[GW (G₀W₀@PBE)] ZrTi3O8 (P2/m): calculated band gap = 3.32 eV
[GGA-PBE] GeSiO4 (Pmma): calculated band gap = 3.79 eV
[GGA-PBE] MgZn3O4 (Pmm2): calculated band gap = 1.17 eV [measured: Mg0.25Zn0.75O (alloy, wurtzite, P63mc): band gap = 3.8 eV (film, 300 K, optical absorption)]
[GW (G₀W₀@PBE)] CdZnGe2O6 (R3): calculated band gap = 3.56 eV
[r2SCAN0] 6R-lead(II) iodide: calculated band gap = 3.83 eV [measured: PbI2 (hexagonal, P-3m1): band gap = 2.3 eV (300 K, direct)]
[GGA-PBEsol] tetragonal strontium stannate (I4/mcm): calculated band gap = 1.82 eV [measured: SrSnO3 (orthorhombic, Pnma): optical gap = 3.88 eV (powder, UV-Vis reflectance)]
[GGA-PBE] CdZnSnO4 (Imma): calculated band gap = 0.54 eV
[SCAN] CdMnTe2 (Cm): calculated band gap = 1.51 eV [measured: CdMnTe2 (alloy, F-43m): band gap = 2.2 eV (293 K, optical absorption edge)]